{"compound": "YPtSb", "space_group": "F-43m", "method": "vdW-DF3-opt2", "lattice constant a [Å]": 6.574, "observed": "a = 6.538 Å (MgAgAs type)"}
{"compound": "B2 TiFe", "method": "r²SCAN+D3", "lattice constant a [Å]": 2.923, "observed": "a = 2.976 Å (superlattice lines not definitely detectable, X-ray diffraction)"}
{"compound": "Zn3As2", "space_group": "P42/nmc", "method": "SCAN", "lattice constant a [Å]": 8.288, "lattice constant c [Å]": 11.645, "observed": "a = 8.316, c = 11.76 Å (Zn3P2 type)"}
{"compound": "paraelectric antimony sulfide iodide", "method": "rVV10", "lattice constant a [Å]": 8.650, "lattice constant b [Å]": 4.150, "lattice constant c [Å]": 10.388, "observed": "a = 8.49, b = 4.16, c = 10.1 Å (diffraction, on the paper's own axes)"}
{"compound": "B2 YIr", "space_group": "No. 221", "method": "r²SCAN+rVV10", "lattice constant a [Å]": 3.404, "observed": "a = 3.4 Å (diffraction)"}
{"compound": "C15 HfCo2", "method": "RPBE", "lattice constant a [Å]": 6.950, "observed": "a = 6.918 Å (C15 Cu2Mg type)"}
{"compound": "YNiAl", "space_group": "No. 189", "method": "DFT (PBEsol)", "lattice constant a [Å]": 6.872, "lattice constant c [Å]": 3.877, "observed": "a = 7.04, c = 3.84 Å (ZrNiAl type)"}
{"compound": "cubic perovskite potassium magnesium trifluoride", "method": "PBE+D3", "lattice constant a [Å]": 4.017, "observed": "a = 4.01 Å (E2_1 (perovskite type))"}
{"compound": "WAl4", "space_group": "No. 8", "method": "DFT (PBEsol)", "lattice constant a [Å]": 5.243, "lattice constant b [Å]": 17.684, "lattice constant c [Å]": 5.203, "cell angle β [degrees]": 99.91}
{"compound": "δ-CsPbI3", "space_group": "Pnma", "method": "HSE06+D3", "lattice constant a [Å]": 10.300, "lattice constant b [Å]": 4.725, "lattice constant c [Å]": 17.549, "observed": "a = 10.434, b = 4.79, c = 17.761 Å (293 K, diffraction, on the paper's own axes)"}
{"compound": "Na3Sn2ClF6", "space_group": "R-3c", "method": "HSEsol", "lattice constant a [Å]": 5.687, "lattice constant c [Å]": 42.913, "observed": "a = 5.741, c = 43.503 Å (296 K, X-ray diffraction)"}
{"compound": "face-centered cubic metallic lead", "method": "r²SCAN+D3", "lattice constant a [Å]": 4.959, "observed": "a = 4.95 Å (polycrystal, 298 K, X-ray powder diffraction)"}